formula, symmetry, case, theory, volume per atom [Å³/atom], expt.
WC-type MoN, -, -, MS-B86bl, 10.1, MoN (P63mc): volume 10.01 Å³/atom (diffraction)
ordered MoTe0.25S0.25Se1.5, Cm, -, MACE-MPA-0+D3(BJ) (machine-learned potential), 20.6, -
H3BOF4, P-1, at 1.5 GPa, HSE06+D3(BJ), 8.7, H3BOF4 (P-1) at ambient pressure: volume 9.84 Å³/atom (diffraction)
YAgO2, P6_3/mmc, at 16 GPa, CHGNet 0.3.0 (machine-learned potential), 15.0, -